Computed values

| crystal | space group | case | method | remark | result | experiment |
|---|---|---|---|---|---|---|
| MoP | P-6m2 | -1% biaxial strain in the (11-20) plane | PET-OMat-S (machine-learned potential) | - | elastic strain energy 4.086 meV/atom; mean in-plane stress σ_∥ (positive = tensile) -4.667 GPa | - |
| Ca2WS5 | C2 | - | DFT-PBEsol | doubtful | ε(0) 15.1 | - |
| CdI2-type hafnium(IV) telluride | - | at 1 GPa | HSE06+D3(BJ) | - | calculated electronic band gap 0.00 eV | - |
| Nb5In | P4/mmm | - | DFT-PBEsol | - | resistivity ρ at 300 K 25.1 μΩ·cm | - |
| Au2Pd3In | P-6m2 | - | DFT-r2SCAN | - | electronic density of states near the Fermi level (within about 0.2 eV) 1.171 states/eV per atom; intraband plasma frequency ω_p (isotropic average) 4.662 eV; basal-plane Drude plasma energy ħω_p 4.895 eV; intraband plasma frequency ω_p (E ∥ c) 4.158 eV; product of resistivity and electron mean free path, averaged over directions 8.283 10⁻¹⁶ Ω m²; resistivity–mean free path product in the basal plane 6.675 10⁻¹⁶ Ω m² | - |
| half-Heusler TiPtGe | F-43m | at 3 GPa | r2SCAN-L | - | atomic volume 17.4 Å^3/atom | - |
| AgYAl | P6_3/mmc | - | DFT-HSE06 | - | C33 97.73 GPa; C44 48.05 GPa; Poisson's ratio (Hill) 0.229; polycrystalline longitudinal elastic wave velocity v_l 4.985 km/s; polycrystalline shear wave velocity 2.956 km/s; Debye temperature from elastic wave velocities 348.7 K | - |
| RbLiI2 | Cmcm | - | r2SCAN+D3(BJ) | without LO-TO splitting | ω_max(Γ) 322 cm^-1 | - |
| SnGe2SiTe8 | P-4 | - | MACE-MPA-0 (machine-learned potential) | - | atomic volume 36.2 Å^3/atom | - |
| LuScV2O8 | I-4m2 | - | CHGNet 0.3.0 (machine-learned potential) | without LO-TO splitting | ω_max(Γ) 884 cm^-1 | - |
| V5Mo | Cmmm | - | LDA (VWN) | - | electronic density of states near the Fermi level (within about 0.2 eV) 1.436 states/eV per atom | - |
| Sc2Sn | P6_3/mmc | - | WC | - | atomic volume 22.0 Å^3/atom | - |
| wurtzite boron monophosphide | P6_3mc | +1.5% isotropic strain within the (10-10) plane | DFT-PBEsol | - | calculated electronic band gap 0.83 eV | unstrained BP (adamantine, F-43m): band gap = 2.0 eV (300 K) |
| Hf2WS3Te3 | P3m1 | - | r2SCAN+rVV10 | without LO-TO splitting | ω_max(Γ) 323 cm^-1 | - |
| Cd3Zn2STe4 | Imm2 | - | r2SCAN+SOC | doubtful: it includes the strain energy of another functional's geometry | formation energy per atom -0.59 eV/atom | - |
| Ru2AlSi | Fm-3m | - | r2SCAN+rVV10 | - | atomic volume 12.6 Å^3/atom | - |
| TiSi3C4 | R3m | at 4 GPa | RS-DDH | - | calculated min. direct gap 2.274 eV | - |
| Na4Mg2Zn2Sb3As | Fmm2 | - | AM05 | - | electron effective mass 0.07 mₑ | - |
| AlVO4 (aluminium orthovanadate) | F-43m | at 1.5 GPa | DFT-HSE06 | - | calculated electronic band gap 5.09 eV | - |
| NaMnSb | P4/nmm | -1.5% strain along [100], no Poisson relaxation | DFT (LDA) | - | maximum atom-resolved spin moment 4.476 Bohr magnetons | unstrained NaMnSb (P4/nmm): ordered moment = 4.08 μB (powder, for Mn, 24 K, neutron diffraction) |
| L12 Ni3Co | Pm-3m | +2.4% biaxial strain in the (001) plane, other dimensions held | PET-OMat-S (machine-learned potential) | - | elastic strain energy 15.12 meV/atom; mean in-plane stress σ_∥ (positive = tensile) 8.933 GPa | - |
| HfTa2N | P4/nmm | at 4 GPa | DFT-HSE06 | - | calculated electronic band gap 0.00 eV | - |
| KRbTeSe | P3m1 | - | PET-OMAD-S (machine-learned potential) | - | formation energy per atom -0.84 eV/atom | - |
| AuGaTe2 | P1 | - | r2SCAN+D3(BJ) | without LO-TO splitting | ω_max(Γ) 242 cm^-1 | - |
| Rb2SeBr4 | I4/mmm | +2% (110) biaxial strain, out-of-plane dimension fixed | DFT-r2SCAN | - | ε(0) 6.8 | - |
| Mg2PbO4 | Fd-3m | - | DFT-HSE06 | - | formation energy per atom -1.94 eV/atom | - |
| Mg2SnGeO6 | R3 | - | DFT (LDA) | doubtful: it includes the strain energy of another functional's geometry | formation energy per atom -2.46 eV/atom | - |
| CaMgPH | R-3m | +1% isotropic strain within the (11-20) plane | MACE-MPA-0 (machine-learned potential) | - | atomic volume 18.9 Å^3/atom | - |
| MgCdGe2P4 | I-4 | - | DFT-HSE06 | - | calculated electronic band gap 2.15 eV | - |
| Ru7Ir | Cmm2 | - | DFT-PBEsol | - | calculated electronic band gap 0.00 eV | - |
| Sr3CaCl8 | I4/mmm | - | r2SCAN+D3(BJ)-ATM | doubtful | hole conductivity effective mass (directional harmonic mean) 1.041 mₑ | - |
| CdSnAsSb | I2_12_12_1 | - | DFT-PBEsol | - | lowest Γ-point phonon frequency excluding acoustic modes (imaginary reported as negative) 32.99 cm^-1; directionally averaged lattice thermal conductivity κ_L at 300 K 3.928 W m⁻¹ K⁻¹; Tr(κ_L)/3 at 300 K with zero isotopic mass variance 3.961 W m⁻¹ K⁻¹ | - |